Calculated properties

Calculations on MgSn5O6 in P4mm (+2% biaxial strain in the (001) plane, other dimensions held) with LDA yield a computed electronic band gap of 0.81 eV.
Calculations on tetragonal BaGaSiF in P4/nmm (with the lattice vectors of BaAlSiF) with LDA yield a computed electronic band gap of 0.00 eV.
With HSE06+D3(BJ), we obtain for triclinic C6F8O4 in P-1 a computed electronic band gap of 4.42 eV.
Calculations on monoclinic PdS2O5 in C2/c (+2.4% biaxial (010) strain at constant perpendicular cell length) with GW (G0W0@PBEsol) yield a computed electronic band gap of 2.61 eV.
With HSE06+D3(BJ), we obtain for trigonal NbMo3Se6Te2 in P3m1 (+1.6% biaxial (0001) strain at constant perpendicular cell length) a computed electronic band gap of 0.00 eV.
Calculations on orthorhombic GeSiO4 in Fdd2 with HSE06 yield a computed electronic band gap of 6.44 eV.
Calculations on tetragonal Zr4Pd5In in P4/mmm ([110] axis strained uniaxially by +1%) with HSE06 yield a computed electronic band gap of 0.00 eV.
With HSE06, we obtain for hexagonal MoC2 in P6/mmm (with the lattice vectors of MoB2) a computed electronic band gap of 0.00 eV.
Calculations on rhombohedral SrLa2SnO6 in R3 with PBEsol yield a computed electronic band gap of 3.40 eV.
Calculations on orthorhombic Sr2CuO3 in Immm (biaxially strained by +3% in the (100) plane) with PBEsol+DMFT yield a computed electronic band gap of 0.00 eV. Experiment gives unstrained Sr2CuO3 (Immm) an optical gap of 1.5 eV (roughly, the absorption edge, at an unstated temperature).
Calculations on orthorhombic Ca2Rh2Zn in Immm with HSE06 yield a computed electronic band gap of 0.00 eV.
Calculations on monoclinic C7H6N2 in P21 (pressure: 1 GPa) with r²SCAN yield a computed electronic band gap of 3.53 eV.
Calculations on monoclinic AsOF in Cc (pressure: 2 GPa) with DD-RSH-CAM yield a computed electronic band gap of 7.33 eV.
Calculations on orthorhombic Sm2FeGe4 in Amm2 with HSE06 yield a computed electronic band gap of 0.00 eV.
Calculations on BaLaAlO4 in I4mm with HSE06 yield a computed electronic band gap of 4.22 eV.
Calculations on AlB2-type MnB2 in P6/mmm (+3.38% shear strain between [1-100] and [0001]) with r²SCAN yield a computed electronic band gap of 0.00 eV. Experiment gives unstrained MnB2 (P6/mmm) a band gap of 0 eV (a metal, no gap).